Calculated properties

- V₄OF₆ (P4/mmm): r²SCAN+U calculated smallest direct gap 0.36 eV
- MnRu2O6 (P63/mcm): r²SCAN+U calculated smallest direct gap 0.60 eV
- ThOS (P4/nmm): HSE06 calculated smallest direct gap 2.00 eV, volumetric mass density 8.80 g/cm³, formation energy with respect to competing phases -99 meV per atom [experimental value: optical gap 2.22 eV (at an unstated temperature, by optical absorption, on a single crystal), density 8.78 g/cm³ (tetragonal)]
- BiB₅O₉ (P1): r²SCAN calculated smallest direct gap 5.23 eV
- CuMn2O4 (P4122): r²SCAN calculated smallest direct gap 0.29 eV
- NaBa₂NbO₄(O₂) (Amm2): HSE06 calculated smallest direct gap 2.54 eV
- CsSrI3 (Cmcm): HSE06 calculated smallest direct gap 4.91 eV
- LiAuF₂ (P4₂/mcm): HSE06 calculated smallest direct gap 2.31 eV
- AlPS₄ (P222): HSE06 calculated smallest direct gap 3.98 eV
- KCaP (P6₃/mmc): HSEsol calculated smallest direct gap 2.03 eV, volumetric mass density 2.48 g/cm³, formation energy with respect to competing phases 107 meV per atom
- CuBe₂AlSe₄ (I4̄): HSE06 calculated smallest direct gap 3.02 eV, volumetric mass density 4.56 g/cm³
- LiCaIr (F4̄3m): HSE06 calculated smallest direct gap 0.96 eV